First-principles data

Task: estimate the PET-MAD-S 1.6 (machine-learned potential) result for platinum monoboride in I41/amd (remark: doubtful: it relaxed to a cell whose proportions differ from the given one's by over 8%).
Answer: volume 11 Å³/atom
Experimentally, PtB (P63/mmc) has a volume of 9.91 Å³/atom (diffraction).

Task: estimate the PBEsol+D3(BJ) result for Al2InBN4 in P-42m (+3% equibiaxial strain in (001)).
Answer: volume 10 Å³/atom

Task: estimate the DFT-PBEsol result for TiLaC in Pmmn.
Answer: volume 20 Å³/atom

Task: estimate the HSE06+D3(BJ) result for SnHfS2Se2 in Cm.
Answer: volume 23 Å³/atom

Task: estimate the DFT-r2SCAN result for AlLiRb2F6 in P-3m1 (-3% equibiaxial strain in (11-20)).
Answer: volume 14 Å³/atom

Task: estimate the PET-OMat-S (machine-learned potential) result for NiCo2ScC in P4/mmm.
Answer: volume 11 Å³/atom

Q: What does rVV10 give for Co2CaSi2 in I4/mmm?
A: The volume is 15 Å³/atom.

Q: What does rVV10 give for MoTaS3Te in P3m1?
A: The volume is 21 Å³/atom.

Q: What does DFT (LDA) give for Ga2ZnSe2 in R-3m?
A: The volume is 24 Å³/atom.

Task: estimate the MS-B86bl result for Sn2Al3RhY3 in P-62m.
Answer: volume 22 Å³/atom

Q: What does DFT (LDA) give for Zr2SSe2Te in Pm (uniaxial strain ε = +0.8% along [001])?
A: The volume is 25 Å³/atom.

Q: What does DFT-r2SCAN give for Ir3Fe in P63/mmc (remark: not the ground state)?
A: The volume is 14 Å³/atom.

Task: estimate the PET-OMAD-S (machine-learned potential) result for AuScO2 in R-3m.
Answer: volume 14 Å³/atom

Task: estimate the DFT-r2SCAN result for IrAgCu3 in Cm.
Answer: volume 13 Å³/atom

Q: What does OFR2 give for Ag5Sr in F-43m?
A: The volume is 20 Å³/atom.
In the lab, Ag5Sr (P6/mmm) shows a volume of 21.29 Å³/atom (diffraction).

Task: estimate the DFT-r2SCAN result for YLuH4S4Cl2 in Pm.
Answer: volume 19 Å³/atom

Q: What does DFT-PBEsol give for Zn4HfZr3 in P4/mmm?
A: The volume is 18 Å³/atom.

Task: estimate the DFT (LDA) result for PdSiGe in Pmn21.
Answer: volume 16 Å³/atom

Q: What does DFT-PBEsol give for trihafnium tetranitride in C2/m?
A: The volume is 13 Å³/atom.
Measurements on Hf3N4 (I-43d) find a volume of 10.75 Å³/atom (diffraction).

Task: estimate the SevenNet-l3i5 (machine-learned potential) result for Sc2S in P-3m1.
Answer: volume 21 Å³/atom

Task: estimate the DFT-PBEsol result for Zn2SeTe in P3m1.
Answer: volume 25 Å³/atom

Q: What does BEEF-vdW give for CdSrSi in P63/mmc?
A: The volume is 27 Å³/atom.

Task: estimate the DFT-r2SCAN result for OII-hafnium(IV) oxide (+1.2% equibiaxial strain in (001)).
Answer: volume 10 Å³/atom
In the lab, unstrained HfO2 (P21/c) shows a volume of 11.53 Å³/atom (diffraction).

Task: estimate the DFT-PBEsol result for ZrYP in Fmmm.
Answer: volume 20 Å³/atom

Q: What does DFT-PBEsol give for CuGaW2O6 in R3 (+0.8% biaxial strain in the (0001) plane)?
A: The volume is 11 Å³/atom.

Q: What does MACE-MPA-0 (machine-learned potential) give for Ti2PtAu in Cmmm?
A: The volume is 16 Å³/atom.

Task: estimate the PET-OMAD-S (machine-learned potential) result for Be2Pb3S5 in R-3m.
Answer: volume 19 Å³/atom

Task: estimate the DFT-PBEsol result for GaHf2P in P63/mmc.
Answer: volume 19 Å³/atom

Q: What does MACE-MPA-0 (machine-learned potential) give for In2Ga2PAs3 in Fmm2?
A: The volume is 26 Å³/atom.

Task: estimate the r2SCAN+rVV10 result for NiV in P21/m (uniaxial strain ε = +1.6% along [010]).
Answer: volume 12 Å³/atom

Task: estimate the DFT (LDA) result for Mg2HgBeTe4 in R3m.
Answer: volume 30 Å³/atom

Q: What does DFT-PBEsol give for AlPdRhZr in F-43m?
A: The volume is 16 Å³/atom.